crystal  space group  case  functional  remark  result  expt.
NbSe7F48  R-3  -  r2SCAN  -  shear modulus 3 GPa; modulus of elasticity 8 GPa  -
CuZn2GaTe4  I-42m  -  r2SCAN  -  formation energy E_f of the most favorable swap defect between two different elements 0.19 eV  -
Tl6MgCl8  Fm-3m  -  HSEsol  -  formation enthalpy -1.2 eV atom⁻¹  -
Ga4TiO8  C2/m  Cl interstitial  r²SCAN, against HSE06's band edges  -  donor ionization energy 1.91 eV; depth ΔE of the deepest defect level from the closer of Ec and Ev 1.91 eV; acceptor ionisation energy (EA − EV) 2.35 eV  -
In4As3Se  Pm-3m  -  r²SCAN+rVV10  -  atomic volume 23 Å³ per atom  -
GdAuZn2  Cmcm  -  r2SCAN  -  magnetic moment 1.9 μB per atom  -
HoNi4Zn8  I4/mmm  -  r2SCAN  -  shear modulus 53 GPa; modulus of elasticity 140 GPa  -
TbO(NO3)  Aem2  -  r²SCAN+rVV10  -  crystal density 5.45 g cm⁻³; E_hull (compound itself excluded from the hull) 2 meV/atom  -
Mg5CdS6  C2/m  -  HSE06  -  theoretical band gap 3.1 eV  -
Pb15WS48  P1  (111) face  r²SCAN+rVV10  -  γ_surf 0.2 J m⁻²  -
hcp Hf  -  (10-11) face  r2SCAN  -  WF 3.9 eV  Hf (P63/mmc): work function = 3.53 eV (thermal work function, thermionic)
ScNiGe  Pnma  neutral Sc vacancy, Sc-rich  r2SCAN  -  defect formation energy 3.7 eV  -
Sr2FeUO6  P21/c  -  r²SCAN+U  -  theoretical band gap 0.9 eV  -
Ni8Si2P  C2/m  (11-1) face, nonmagnetic calculation  r2SCAN  -  WF 4.7 eV  -
langasite-type Ba3Fe3NbSi2O14  -  -  r²SCAN+U  -  B0 91 GPa  -
Ca3As4  Fdd2  -  the study of doping limits (r²SCAN+rVV10, against HSE06's band edges)  -  depth of the n-type pinning level below the bottom of the conduction band -0.36 eV; p-type dopability limit above the valence band edge -0.33 eV  -
Sr3Si2As4  C2/c  -  r2SCAN  -  B0 46 GPa  -
K2Se2  P-62m  -  r²SCAN+rVV10  -  crystal density 2.90 g cm⁻³; crystal binding energy relative to isolated atoms 2.92 eV atom⁻¹  -
Cu2ZnAlF7  Imma  -  HSE06  -  theoretical band gap 2.2 eV  -
AgGe3Te4  Pm  (10-1) face  r2SCAN  -  γ_surf 0.2 J m⁻²  -
Hf2Ti3Ga4  Cmcm  (001) face  r2SCAN  perhaps lowered by a distortion  γ_surf 1.8 J m⁻²  -
CuAlSeS  Cc  (20-1) face  r2SCAN  -  γ_surf 0.6 J m⁻²  -
Cu3TaTe4  P-43m  -  r2SCAN  -  atomic volume 26 Å³ per atom  -
Pt2Si  I4/mmm  -  LDA  -  atomic volume 15 Å³ per atom  volume = 15.49 Å³/atom (diffraction)